First-principles data

| Crystal | Symmetry | System | Theory | Remark | Volume [Å³ per atom] | experiment |
|---|---|---|---|---|---|---|
| orthorhombic Ga₄AlN₃As₂ | No. 44 | - | DFT-LDA | - | 14.5 | - |
| orthorhombic Pt₂CuZn | No. 47 | - | HSE | - | 13.9 | - |
| tetragonal AlTlBi₂ | No. 122 | - | MS-B86bl | - | 36.8 | - |
| orthorhombic CsBrF₂ | No. 58 | (010) in-plane biaxial strain of +1% | r²SCAN | - | 28.1 | - |
| PbSiTe3 | P-31m | - | r2SCAN+rVV10+SOC | - | 32.3 | - |
| tetragonal Pt₄Se₃S | No. 121 | - | HSE | - | 20.8 | - |
| cubic FeTe | No. 225 | - | rVV10 | not the ground state | 21.3 | FeTe (P63/mmc): volume = 17.67 Å³/atom (diffraction) |
| monoclinic Li₄HCl₂Br | No. 10 | - | GGA-PBEsol | - | 15.9 | - |
| cubic Sc₃AlO | No. 221 | - | DFT-LDA | - | 15.8 | - |
| MnGe2I6 | C2/m | - | r2SCAN+rVV10 | - | 35.0 | - |
| Sc2AlN3 | Immm | -0.5% uniaxial strain along [001] | GGA-PBEsol | - | 10.3 | - |
| IrPdGeSi | Pmn21 | - | HISS+SOC | - | 14.8 | - |
| orthorhombic VFeB₂ | No. 38 | P = 10 GPa | r²SCAN | - | 8.3 | - |
| orthorhombic Mg₂Cd₂SeTe₃ | No. 42 | - | optPBE-vdW | - | 33.6 | - |
| trigonal InAuZrCl₆ | No. 156 | - | SCAN | - | 32.0 | - |
| tetragonal CrRh₄CuGa₂ | No. 123 | P = 2.5 GPa | GGA-PBEsol | - | 12.9 | - |
| Ga2AlP2As | P-3m1 | at 4.5 GPa | GGA-PBEsol | - | 16.3 | - |
| tetragonal Rh₂CuSi₂ | No. 127 | - | r²SCAN | - | 13.1 | - |
| tetragonal Ca₂PtGaN | No. 123 | - | DFT-LDA | - | 18.0 | - |
| orthorhombic BeTe | No. 36 | - | PET-OMAD-S (machine-learned potential) | - | 22.1 | - |
| ScPt2Ni | P4/mmm | - | SevenNet-l3i5 (machine-learned potential) | - | 15.1 | - |
| tetragonal Sr₂Zn₂BiSbF₂ | No. 99 | - | GGA-PBEsol | - | 21.7 | - |
| trigonal YScAu₂Ge₂ | No. 156 | - | SevenNet-l3i5 (machine-learned potential) | - | 20.3 | - |
| ZnPbAsSb | Cc | - | GGA-PBEsol | - | 29.2 | - |
| TlPS2Se2 | P1 | - | B1WC | - | 26.1 | - |
| tetragonal HfRh₂Ga | No. 139 | - | HSE | - | 15.3 | - |
| rhombohedral InAl₃Sb₄ | No. 160 | - | SCAN+rVV10 | - | 30.4 | - |
| tetragonal AgAl₃As₂Te₂ | No. 115 | (100) in-plane biaxial strain of +1.6% | r²SCAN | - | 27.2 | - |
| tetragonal V₇Cr | No. 115 | - | GGA-PBEsol | - | 13.0 | - |
| LiSc2NbO6 | R3 | - | MACE-MPA-0 (machine-learned potential) | - | 12.0 | - |
| AgCuCdSiTe4 | I-4 | +2% biaxial strain in the (110) plane | CAM-B3LYP+SOC | - | 31.1 | - |
| CaIn4Zn2 | I4/mmm | - | GGA-PBEsol | - | 22.8 | - |